First-principles data

GGA-PBEsol gives the (110) facet of O4SiSn [C222_1, orthorhombic] (film thickness 15.3 Å) an ionisation energy of 8.32 eV.

GGA-PBEsol predicts that the (100) facet of PdPtSi2 [Pmn2_1, orthorhombic] (film thickness 3.6 Å) has a surface formation energy of 1.44 J m⁻².

DFT-LDA gives Pd3Pt5Se8 [P1, triclinic] (remark: doubtful: it includes the strain energy of another functional's geometry) an energy relative to the composition-weighted average of PdSe and PtSe in their P42/m forms of -2.144 meV/atom.

GGA-PBE predicts that the (010) facet of AsNb2P [Imm2, orthorhombic] (film thickness 3.4 Å) has a conduction band minimum below the vacuum level of 4.79 eV.

PBE0 gives a substitutional boron impurity at the germanium site (B_{Ge}) (6-fold site) in Ge3N8Si3 [Imm2, orthorhombic] (1/6 substitution) a total magnetic moment per cell of 1 μB and a highest spin magnetic moment among all atomic sites of 0.223 μB.

PET-MAD-S 1.6 (machine-learned potential) gives MoN2Ru [Pnnm, orthorhombic] (remark: without LO-TO splitting) a maximum zone-center phonon frequency (no LO-TO splitting) of 600 cm⁻¹.

PBE0@PBE gives the (11-20) facet of BaCaF4 [R-3m, rhombohedral] (film thickness 6.2 Å) an ionisation energy of 8.44 eV.

GGA-PBEsol predicts that the (10-10) facet of AlN (film thickness 8.1 Å) has an ionisation energy of 5.71 eV. In the lab, AlN (P63mc) shows an ionisation energy of 9.5 eV (air-exposed epitaxial film, unchanged after sputter and anneal, synchrotron ARUPS).

MACE-MPA-0 (machine-learned potential) gives SiGe5N8 [Pm] a mean atomic volume of 12.3 Å³ per atom.

r2SCAN meta-GGA gives the (0001) surface of hcp Ag [P63/mmc] (9.5 Å film) a near-Fermi-level density of states (DOS, window half-width ≈ 0.2 eV) of 0.288 states/eV per atom.

HSE06@PBE predicts that a neutral gallium-on-aluminum antisite (Ga_{Al}) (site 4 of 4) in Al4GaP5 [Cm, monoclinic] (calculated in a cell of 30 atoms) has a theoretical largest E_g near the Fermi energy of 2.259 eV and a theoretical E_gap (HOMO-LUMO) of 2.259 eV.

GGA-PBEsol predicts that the (010) facet of CoHfNiSi2 [C2/m, monoclinic] (film thickness 7.4 Å) has an electron work function of 4.71 eV.

GGA-PBE gives the (010) facet of GeNi2Si [P2_1/m, monoclinic] (film thickness 3.4 Å) a surface formation energy of 1.37 J m⁻².

optB88-vdW gives a substitutional palladium impurity at the nickel site (Pd_{Ni}) (next to 1 Ge, 6 Ni and 6 Si) in GeNi4Si3 [R3, rhombohedral] (12.5% Pd substitution) a near-Fermi-level density of states (DOS, window half-width ≈ 0.4 eV) of 0.393 states/eV per atom.

GGA-PBEsol predicts that the (001) facet of rock salt FNa (film thickness 11.6 Å) has an ionisation energy of 6.82 eV.

HSE06@PBE predicts that AgInTe2 chalcopyrite has a theoretical min. direct gap of 0.958 eV. Experimentally, AgInTe2 (I-42d) has a smallest direct gap of 1.12 eV (300 K, absorption).

GGA-PBEsol gives Pd (remark: doubtful) a near-Fermi-level density of states (DOS, window half-width ≈ 0.4 eV) of 1.633 states/eV per atom.

MACE-MPA-0+D3(BJ) (machine-learned potential) gives the (110) facet of GaP (film thickness 7.7 Å) a surface formation energy of 0.99 J m⁻². Experimentally, it has a surface energy of 0.94 J/m² ((110) face, fracture energy, fracture experiments).

MACE-MPA-0 (machine-learned potential) predicts that hexagonal YPdAl [P-62m] has a mean atomic volume of 20.5 Å³ per atom.

DFT-LDA predicts that a nanosheet of GaIn3SSe3 [Pm, monoclinic] (2 ML) has a conduction-band effective mass of 0.16 m0.

PBE+D3(BJ) gives a nanosheet of HfSSe [Cm, monoclinic] (2 ML) a harmonic mean of the directional hole effective masses of 0.198 m0.

GGA-PBEsol gives the (100) facet of PSnSr [P4/nmm, tetragonal] (film thickness 10.8 Å) (remark: doubtful: the k-mesh, or the interpolation on it, may be too coarse) a near-Fermi-level density of states (DOS, window half-width ≈ 0.2 eV) of 0.359 states/eV per atom.

HSE06 hybrid DFT gives Si a theoretical VBM–CBM gap of 1.16 eV. Measurements on it find a band gap of 1.1 eV (diamond cubic).

revTPSS gives the (100) facet of BaOSZn [Cmcm, orthorhombic] (film thickness 5.9 Å) a conduction band minimum below the vacuum level of 2.33 eV.